Simulation summary

Formula & Symmetry & Case & Method & Remark & Maximum zone-center phonon frequency (no LO-TO splitting) [cm^-1] & experiment \\
\hline
Sn2ZrSe6 & C2/m, no. 12 & - & vdW-DF2 & without LO-TO splitting & 211 & - \\
CsScSTe & R3m & - & r2SCAN & without LO-TO splitting & 282 & - \\
SiSTe & R-3m, no. 166 & - & HSE06+D3(BJ) & without LO-TO splitting & 449 & - \\
GePb5C2 & Pmm2, no. 25 & - & LDA & without LO-TO splitting & 579 & - \\
Sn2Ti3S5Se5 & P3m1, no. 156 & at 4 GPa & r2SCAN+D3(BJ) & without LO-TO splitting & 373 & - \\
AlTiC2 & P4/mmm, no. 123 & - & LDA & without LO-TO splitting & 616 & - \\
Ga3ScZn2O8 & R-3m, no. 166 & - & r2SCAN & without LO-TO splitting & 688 & - \\
TiYN2 & R-3m, no. 166 & - & r2SCAN & without LO-TO splitting & 593 & - \\
Bi2Ca2SrBaO & I4mm, no. 107 & - & HSE06 & without LO-TO splitting & 304 & - \\
rhombohedral Al4C3 & - & +1.8% shear strain between [0001] and [11-20] & HSE06 & without LO-TO splitting & 890 & unstrained Al4C3 (R-3m): highest zone-centre phonon 864.4 cm⁻¹ (powder, Raman) \\
ZrYF6 & Fm-3m, no. 225 & - & SevenNet-0 (machine-learned potential) & without LO-TO splitting & 452 & - \\
CdCs2GeCl6 & Fm-3m, no. 225 & - & vdW-DF3-opt2 & without LO-TO splitting & 270 & - \\